First-principles data

Compound & Symmetry & Case & expt. & Theory & Remark & Result \\
\hline
ZnCd₃STe₃ & No. 160 & +3% biaxial strain in the (11-20) plane & - & Stillinger-Weber (force field) & without LO-TO splitting & highest-frequency Γ mode without LO–TO splitting 335 cm⁻¹ \\
ferroelectric NaNO₂ & - & - & volume 13.00 Å³/atom (30 K, diffraction) & PET-OMat-S (machine-learned potential) & - & mean atomic volume 13.9 Å^3/atom \\
CaF2-type NiSi₂ & - & +3% uniaxial strain along [110], other dimensions held & - & HSE06 & - & frequency of the lowest Γ-point optical mode (negative values denote imaginary frequencies) 280.5 cm⁻¹ \\
Al₂Pd₃Y & No. 191 & - & - & r2SCAN+SOC & - & DOS within ~0.2 eV of EF 0.473 states/eV per atom \\
CdSnGe2O6 & R3 & - & - & HSE06 & - & calculated energy band gap 2.53 eV \\
anatase-type ZrO2 & I41/amd & -1.2% biaxial strain in the (110) plane & unstrained ZrO2 (monoclinic, P21/c): smallest direct gap 5.3 eV (electron energy loss spectroscopy) & CAM-B3LYP & - & calculated minimum direct energy gap 8.957 eV \\
Rh3Ni & P-6m2 & - & - & r2SCAN & not the ground state; doubtful & DOS within ~0.2 eV of EF 1.773 states/eV per atom; Fermi-surface average of vF 2.877 10⁵ m/s; direction-averaged ωp 6.638 eV; in-plane Drude plasma frequency 6.544 eV; ħω_p,c 6.823 eV; orientation-averaged ρλ product 4.641 10⁻¹⁶ Ω m² \\
Ru₂SrGeAs & No. 107 & +2% biaxial strain in the (001) plane & - & r2SCAN & without LO-TO splitting & highest-frequency Γ mode without LO–TO splitting 264 cm⁻¹ \\
ordered Ge₀.₆₂₅Si₀.₃₇₅ & No. 6 & +3.6% biaxial strain in the (001) plane, other dimensions held & - & GFN1-xTB (tight binding) & - & frequency of the lowest Γ-point optical mode (negative values denote imaginary frequencies) 60.73 cm⁻¹ \\
TaAgInSn & Pmmm & - & - & PBEsol & without LO-TO splitting & highest-frequency Γ mode without LO–TO splitting 183 cm⁻¹ \\
Ag₃Si & No. 12 & - & - & PBEsol & - & mean atomic volume 16.2 Å^3/atom \\
Mg₂CaPAs & No. 156 & - & - & PET-OMAD-S (machine-learned potential) & - & mean atomic volume 22.0 Å^3/atom \\